Simulation summary

[PET-OMAD-S (machine-learned potential)] CaB6 in Pm-3m (remark: without LO-TO splitting): highest zone-center phonon frequency = 1256 cm⁻¹ [measured: highest zone-centre phonon = 1279 cm⁻¹ (powder, Raman at ambient pressure)]
[PET-MAD-S 1.6 (machine-learned potential)] Hf2TiTaN4 in I-4m2, #119 (remark: without LO-TO splitting): highest zone-center phonon frequency = 543 cm⁻¹
[PET-OMAD-S (machine-learned potential)] TiAlN2 in P4/mmm, #123: formation energy = -1.5 eV per atom
[DFT (PBEsol)] TaNb2N3 in P-6m2, #187: lattice constant a = 2.931 Å, lattice constant c = 8.587 Å, density = 10.62 g/cm³, mean distance to the nearest neighbour = 2.213 Å
[DFT (PBEsol)] rock-salt SrTe in Fm-3m: volume = 36 Å³ per atom
[DFT (PBEsol)] CsCl-type ZrRu: density of states within about 0.2 eV of the Fermi level = 0.307 states/eV per atom, mean Fermi velocity = 6.941 10⁵ m/s, shear modulus (Hill average) = 85.21 GPa, Young's modulus (Hill average) = 223.8 GPa, elastic constant C11 = 357.2 GPa, elastic constant C12 = 120.6 GPa
[GFN1-xTB (tight binding)] MoSi3C4 in P3m1: bulk modulus = 165 GPa
[GLLB-SC] CaAl2Si2-type BaMg2As2: theoretical smallest direct gap = 2.909 eV